W₂MoSi₆ in C222, #21 by GGA-PBE (remark: without LO-TO splitting) => highest zone-center phonon frequency 413 cm-1
FeOF in Pmn2₁, #31, ε_biax = -3.6% in the (001) plane by r²SCAN => largest spin moment on one atom 3.959 μB, mean in-plane stress, positive in tension -6.975 GPa; vs experiment: unstrained FeOF (tetragonal, P42/mnm): ordered moment = 4.8 μB (for Fe, neutron diffraction)
sigma-Ta₂Al, uniaxial strain ε = -0.5% along [110] by GGA-PBEsol => volume 17 Å³/atom
Sr₂TiZrO₆ in P4/mcc, #124 by r²SCAN (remark: doubtful: it includes the strain energy of another functional's geometry) => formation energy -3.5 eV/atom
In4Ga3AlN8 in Pm by GGA-PBE => volume 14 Å³/atom
GaS in P-6m2, -1.5% biaxial strain in the (0001) plane by PBE+D3(BJ) => lowest optical phonon at the zone centre (negative if imaginary) 24.54 cm⁻¹, mean electronic relative permittivity 6.603, long-wavelength refractive index (mean over directions) 2.570; vs experiment: GaS (P63/mmc): electronic permittivity = 7.2 (in the basal plane, at 295 K, by far-infrared transmission, on a single crystal); unstrained GaS (P63/mmc): refractive index = 2.715 (at 633 nm)
lonsdaleite (C), ε_biax = -2% in the (0001) plane by MACE-MPA-0 (machine-learned potential) => energy relative to the unstrained cell 18.75 meV/atom, mean in-plane stress, positive in tension -27.20 GPa
tetragonal Pt₂Si, ε_biax = +1.2% in the (110) plane by MACE-MPA-0 (machine-learned potential) (remark: doubtful) => lowest optical phonon at the zone centre (negative if imaginary) 140.6 cm⁻¹
RbOH in P2₁/m, #11, ε_biax = +0.75% in the (010) plane by DFT-LDA => mean electron effective mass 0.39 m_e
CoNiGe₂Si₂ in R3̄m, #166, shear strain of +3.38% between the [11̄00] and [0001] directions by PW91 => density of states within about 0.2 eV of the Fermi level 0.255 states/eV per atom, energy relative to the unstrained cell 2.493 meV/atom, shear stress 1.583 GPa
Nb₄TaN₅ in C2/m, #12 by GGA-PBEsol => density of states within about 0.2 eV of the Fermi level 0.392 states/eV per atom
Zr₃W₂Si₃ in P6₃/mcm, #193, shear strain of +1.8% between the [112̄0] and [11̄00] directions by GGA-PBEsol => mean distance to the nearest neighbour 2.659 Å, shortest distance from Si to its first shell of neighbours 2.665 Å, longest distance from Si to its first shell of neighbours 3.059 Å